formula & space group & theory & remark & highest-frequency Γ mode without LO–TO splitting [1/cm] & experiment \\
\hline
SiO$_{2}$ & I$\bar{4}$m2 & r2SCAN+rVV10 & without LO-TO splitting & 1178 & SiO2 (P42/mnm): highest zone-centre phonon 966.2 cm⁻¹ (Raman) \\
cubic K$_{2}$LiAlF$_{6}$ & Fm$\bar{3}$m & r2SCAN & without LO-TO splitting & 572 & - \\
cubic perovskite RbHgF$_{3}$ & - & r2SCAN & without LO-TO splitting & 387 & - \\
kesterite copper zinc germanium sulfide & - & r2SCAN+rVV10 & without LO-TO splitting & 373 & - \\
Na$_{2}$CO$_{3}$ & Cc & PBEsol & without LO-TO splitting & 1433 & Na2CO3 (C2/m): highest zone-centre phonon 1425 cm⁻¹ (film, 80 K, infrared absorption) \\
MgB$_{2}$C$_{2}$ & I4/mcm & r2SCAN & without LO-TO splitting & 1389 & - \\
YTeCl & P21/m & r2SCAN+D4 & without LO-TO splitting & 224 & - \\
Cs$_{2}$HfO$_{3}$ & Cmcm & r2SCAN+rVV10 & without LO-TO splitting & 861 & - \\